Simulation summary

Calculations on rhombohedral In<sub>2</sub>PCl (R-3m, No. 166) with PET-OMat-S (machine-learned potential) yield a volume of 25.7 Å³/atom.

Calculations on delafossite copper aluminum dioxide (R-3m, No. 166) ((0001)-plane biaxial strain: +0.8%) with DFT (PBEsol) yield a strain normal to the (0001) plane of -0.264 %.

With HSE06@PBE, we obtain for monoclinic HfGe<sub>2</sub>Si<sub>3</sub>N<sub>8</sub> (C2, No. 5) (under biaxial strain of -3% in the (001) plane, other dimensions fixed) a theoretical band gap of 3.37 eV.

Calculations on triclinic sodium manganese(III) oxide (P-1, No. 2) (at 4.5 gigapascals) with RPBE yield a largest spin moment on one atom of 3.470 μB. When NaMnO2 (P-1) at ambient pressure is measured, the ordered moment is 2.92 μB (for Mn, neutron powder diffraction).